## bcc gold
revPBE results
V/N: 18.7 Å^3/atom
experiment: Au (Fm-3m): volume = 16.96 Å³/atom (diffraction)

## NbWMo2S8 (#8)
GFN1-xTB (tight binding) results
V/N: 17.1 Å^3/atom